First-principles data

Compound & Symmetry & lab value & Functional & Result \\
\hline
LiSiB6 & Cmce & - & r²SCAN & gap slope with pressure -13.0 meV/GPa; calculated gap slope with log volume 2.18 eV; calculated least direct gap slope with log volume 1.09 eV; hydrostatic bulk modulus 168 GPa \\
K3ReClF6 & P4/mbm & - & r²SCAN & gap slope with pressure -15.4 meV/GPa; calculated gap slope with log volume 0.37 eV; calculated least direct gap slope with log volume -3.88 eV; log moment slope with log volume 0.01; hydrostatic bulk modulus 24.3 GPa \\
Co4Ta2O9 & P-3c1 & bulk modulus = 170.6 GPa (equation-of-state fit to high-pressure cell volumes) & r2SCAN+U & gap slope with pressure -12.5 meV/GPa; calculated gap slope with log volume 2.24 eV; calculated least direct gap slope with log volume 2.28 eV; log moment slope with log volume 0.10; hydrostatic bulk modulus 179 GPa \\
LaYCo2O6 & Pmc21 & - & r2SCAN+U & gap slope with pressure 1.7 meV/GPa; calculated gap slope with log volume -0.35 eV; calculated least direct gap slope with log volume -0.25 eV; hydrostatic bulk modulus 203 GPa \\
C6H12MnN8O2 & C2/c & - & r2SCAN+rVV10 & gap slope with pressure -209 meV/GPa; calculated gap slope with log volume 3.85 eV; calculated least direct gap slope with log volume 3.85 eV; log moment slope with log volume -0.01; hydrostatic bulk modulus 18.5 GPa \\
Mn2FeNbO6 & R3 & - & r2SCAN+U & gap slope with pressure -2.4 meV/GPa; calculated gap slope with log volume 0.40 eV; log moment slope with log volume 0.12; hydrostatic bulk modulus 164 GPa \\
AgPtF6 & P-1 & - & r²SCAN & gap slope with pressure 11.5 meV/GPa; calculated gap slope with log volume -0.39 eV; calculated least direct gap slope with log volume -0.36 eV; log moment slope with log volume 0.00; hydrostatic bulk modulus 33.9 GPa \\
SrInAlTe4 & P4/nbm & - & r2SCAN+rVV10 & gap slope with pressure -23.6 meV/GPa; calculated gap slope with log volume 0.63 eV; calculated least direct gap slope with log volume 0.22 eV; hydrostatic bulk modulus 26.5 GPa \\
CaGd2O4 & Cmcm & - & r²SCAN & gap slope with pressure -24.1 meV/GPa; calculated gap slope with log volume 2.92 eV; calculated least direct gap slope with log volume 3.38 eV; log moment slope with log volume 0.02; hydrostatic bulk modulus 122 GPa \\
MoSeS & P-3m1 & - & r2SCAN+rVV10 & gap slope with pressure -94.7 meV/GPa; calculated gap slope with log volume 3.78 eV; calculated least direct gap slope with log volume -0.70 eV; hydrostatic bulk modulus 39.9 GPa \\
SnF4 & I41/a & - & r²SCAN & gap slope with pressure 65.4 meV/GPa; calculated gap slope with log volume -4.21 eV; calculated least direct gap slope with log volume -4.96 eV; hydrostatic bulk modulus 64.4 GPa \\
SrAu2P4 & Fddd & - & r²SCAN & gap slope with pressure -1.3 meV/GPa; calculated gap slope with log volume 0.05 eV; calculated least direct gap slope with log volume 0.27 eV; hydrostatic bulk modulus 40.4 GPa \\